First-principles data

Formula	Symmetry	Case	Method	Computed smallest direct gap [eV]	observed
CuBiW2O8	P1	at 5 GPa	evGW0@PBEsol	2.154	CuBiW2O8 (P1) at ambient pressure: smallest direct gap = 1.95 eV (powder, optical absorption)
orthorhombic PbHg₂SSe₂	Cmc2₁	-	DFT (PBEsol)	1.346	-